## m-HfO2
PBE0@PBE results
calculated band gap: 6.6 eV
lab value: band gap = 5.9 eV

## LaSi4Zr3 (Pm, No. 6), under biaxial strain of -1.5% in the (001) plane
r²SCAN results
density of states within about 0.2 eV of the Fermi level: 0.417 states/eV per atom
energy relative to the unstrained cell: 5.507 meV/atom
mean in-plane stress, positive in tension: -3.032 GPa